Calculated properties

When MoS1.5Se0.5 (alloy, P63/mmc) is measured, the optical gap is 1.79 eV (1 layer, photoluminescence). According to HSE06 hybrid DFT, a neutral S vacancy (site 2 of 3) in ordered MoS$_{1.5}$Se$_{0.5}$ (P3m1) (24-atom host supercell) has a computed largest energy gap near the Fermi level of 0.525 eV and a computed energy of the lowest unoccupied state relative to the highest occupied state of 0.525 eV.

According to PET-OMAD-S (machine-learned potential), the (100) facet of ordered Sc$_{0.8}$In$_{0.2}$N (C2/m) (t$_{film}$ = 13.8 Å) has a surface energy per unit area of 3.22 J/m2.

According to r2SCAN meta-GGA, the (111) surface of LuGa3 (Pm-3m) (7.2 Å film) (remark: doubtful) has a D(E) averaged from about 0.2 eV below to about 0.2 eV above E$_F$ of 0.557 states/eV per atom.

According to DFT (PBEsol), the (0001) surface of Mn3Sn (P63/mmc) (4.2 Å film) has a ⟨d$_{NN}$⟩ of 2.529 Å, a slab thickness between the outermost nuclei of 3.006 Å and a minimum atomic pair distance r$_{min}$ of 2.457 Å.

Measurements on BiPO4 (phase not stated) find an optical gap of 4.2 eV (Tauc-type extrapolation, hydrothermal powder, UV-Vis diffuse reflectance). At the HSE06@PBE level, BiPO4 (Cmcm) shows a computed band gap E$_g$ of 5.13 eV.

Experimentally, ZrO2 (monoclinic, P21/c) has a mean surface energy of 1.9 J/m² (surface enthalpy, derived from experimental data). According to LAK, the (001) facet of rutile-type zirconium(IV) oxide (t$_{film}$ = 4.9 Å) (remark: doubtful: it includes the strain energy of another functional's geometry) has a surface energy per unit area of 2.29 J/m2.

According to DFT (PBE), substitutional Sn on the In site in CuInSTe (I2$_1$2$_1$2$_1$) (12.5% Sn substitution) has a lattice parameter a of 5.941 Å, a cell parameter along the b axis of 5.983 Å, a cell parameter along the c axis of 11.93 Å, a mean distance between the dopant and its 4 nearest neighbours of 2.798 Å and an atomic volume change ΔΩ/Ω$_0$ of 0.755 %.

According to DFT (PBE), the (110) facet of β-mercury(II) sulfide (F-43m) (t$_{film}$ = 16.6 Å) (remark: doubtful: it includes the strain energy of another functional's geometry) has a surface energy per unit area of 0.17 J/m2.

At the r2SCAN meta-GGA level, silver indium ditelluride (P-4m2) shows a modulus of rigidity (Hill average) of 13.97 GPa, a VRH-averaged elastic modulus E of 37.74 GPa, an elastic stiffness constant C$_{11}$ of 65.86 GPa, an elastic stiffness constant C$_{12}$ of 24.34 GPa, an elastic stiffness constant C$_{13}$ of 36.00 GPa and an elastic stiffness constant C$_{33}$ of 54.13 GPa.

According to DFT (PBE), the (001) facet of LiCoAs (P4/nmm) (t$_{film}$ = 6.1 Å) has a D(E) averaged from about 0.2 eV below to about 0.2 eV above E$_F$ of 0.762 states/eV per atom.

At the revPBE level, the (11-20) facet of ordered Si$_{0.5}$Ge$_{0.25}$Sn$_{0.25}$ (R3m) (slab thickness 4.1 Å, H-passivated) shows an ionization potential of 4.94 eV.

At the DFT (PBEsol) level, Na$_2$TaNbO$_6$ (R3) shows a crystal density of 5.805 g/cm^3, a ⟨d$_{NN}$⟩ of 2.021 Å, a lattice parameter a of 5.495 Å, a cell parameter along the c axis of 13.65 Å and a Na–neighbour distance averaged over the 6 closest atoms of 2.509 Å.